1. Y$_{2}$Pt$_{2}$Sn$_{3}$ [P$\bar{1}$]: r2SCAN mean atomic volume 22 Å3/atom
2. VMoF$_{6}$ [R$\bar{3}$], neutral vanadium monovacancy, 32-atom simulation cell: PBEsol+U total spin magnetic moment of the cell 15 μ_B, maximum spin magnetic moment on a single atom 2.441 μ_B
3. NbMo3S7Se [Pm], neutral Mo interstitial, 24-atom cell: HSEsol (remark: doubtful: the cells may differ in a second way, such as a distortion that only some of them made, so their differences needn't come from the stated change) density of states within about 0.4 eV of the Fermi energy 0.079 states/eV per atom
4. VPt2Pd6 [Fmmm], neutral Pd vacancy (next to 8 Pd, 2 Pt and 2 V), 27-atom cell: r2SCAN density of states within about 0.4 eV of the Fermi energy 0.943 states/eV per atom
5. Si8C7Ge [Amm2], N substituting for C (site 1 of 4), 1 in 14: PET-MAD-S 1.6 (machine-learned potential) substitution energy E$_{sub}$ -0.6 eV
6. CsNiF$_{3}$ [R3m], neutral Cs monovacancy (site 1 of 2), 30-site supercell, all Δμ = 0 relative to the elemental phases: r2SCAN+rVV10 (remark: doubtful: it includes the strain energy of another functional's geometry) energy of formation 6.1 eV
7. Mg$_{2}$Ge$_{2}$SbAs$_{2}$P [C2]: HSE06 calculated E$_{g}$ 1.5 eV
8. rock-salt GaN [Fm$\bar{3}$m], Ga-site Mo, 1/27 substitution: HSE06 (remark: doubtful) calculated largest E$_{g}$ near the Fermi energy 1.033 eV; vs measured: undoped GaN (P63mc): band gap = 3.34 eV
9. Ti$_{3}$Cr$_{2}$C$_{2}$N$_{3}$ [R$\bar{3}$m], neutral C monovacancy, 40-atom simulation cell: r2SCAN density of states within about 0.4 eV of the Fermi energy 0.276 states/eV per atom, degree of spin polarisation around E$_{F}$ -17.77 %, total spin magnetic moment of the cell 18.37 μ_B, maximum spin magnetic moment on a single atom 2.343 μ_B
10. BaZnOS [P3m1], (11$\bar{2}$0) slab, 6.0 Å thick film: PBEsol γ$_{surf}$ 0.5 J m⁻²
11. Pt$_{3}$TeS$_{2}$Se$_{3}$, Se-site P (site 3 of 3) in a sheet, 1/9 substitution: r2SCAN a-axis lattice constant 3.694 Å, b 19.21 Å, vertical distance between the top and bottom atoms 2.849 Å, average bond length at the dopant site (3 nearest neighbors) 2.348 Å, areal strain based on area per atom 0.243 %
12. TaMo$_{5}$ [P$\bar{3}$m1], (10$\bar{1}$0) slab, 15.5 Å thick film: r2SCAN γ$_{surf}$ 3.2 J m⁻²
13. HfZrAg [P4/nmm], (100) slab, 7.7 Å thick film: HSE06 (remark: doubtful: it includes the strain energy of another functional's geometry) γ$_{surf}$ 1.7 J m⁻²
14. TaW$_{2}$S$_{4}$Se$_{2}$ [Cm], neutral Se monovacancy (next to 1 Ta and 2 W), 27-atom simulation cell: HSE06+D3(BJ) density of states within about 0.4 eV of the Fermi energy 0.289 states/eV per atom
15. inverse spinel NiGa$_{2}$O$_{4}$ [Imma]: HISS (remark: not the ground state) calculated largest E$_{g}$ near the Fermi energy 4.347 eV, calculated HOMO-LUMO gap 4.347 eV, maximum spin magnetic moment on a single atom 1.752 μ_B; vs measured: NiGa2O4 (alloy, Fd-3m): band gap = 3.8 eV (film, spectroscopic ellipsometry)
16. BaNiSn$_{2}$ [R$\bar{3}$m], (11$\bar{2}$0) slab, 4.3 Å thick film: r2SCAN WF 3.3 eV
17. Sc2TiRu3Si3 [Cm], Sb substituting for Si (next to 3 Ru, 4 Sc and 2 Ti), 1 in 9: r2SCAN substitution energy E$_{sub}$ 1.0 eV
18. Cd$_{2}$GeSiP$_{4}$ [I$\bar{4}$], Cd-site Bi (site 2 of 2), 1/10 substitution: r2SCAN+D3(BJ)-ATM substitution energy E$_{sub}$ 2.5 eV
19. PbSn$_{2}$SSe$_{2}$ [I4/mmm], (110) slab, 5.9 Å thick film: HSE06 E$_{vac}$ − E$_{CBM}$ 2.9 eV
20. ScRhCoIn [F$\bar{4}$3m]: PBEsol bulk modulus K 159 GPa
21. TaWMo$_{2}$P$_{4}$ [P3m1], (11$\bar{2}$0) slab, 8.1 Å thick film: PBEsol density of states within about 0.2 eV of the Fermi energy 0.802 states/eV per atom
22. Ba2MgAu6Al [R-3m], (10-10) surface, 7.9 Å film: LDA density of states within about 0.2 eV of the Fermi energy 0.376 states/eV per atom
23. WMo$_{7}$ [R$\bar{3}$m], neutral W monovacancy, 32-atom simulation cell: r2SCAN average outward relaxation of the first-neighbor shell around the defect -0.015 Å, maximum host-atom displacement 0.029 Å
24. MoPt2Si3 [Pmc21], neutral Pt-on-Si antisite (next to 4 Mo and 2 Pt), 24-atom cell, from the pure elements: PBEsol energy of formation 2.7 eV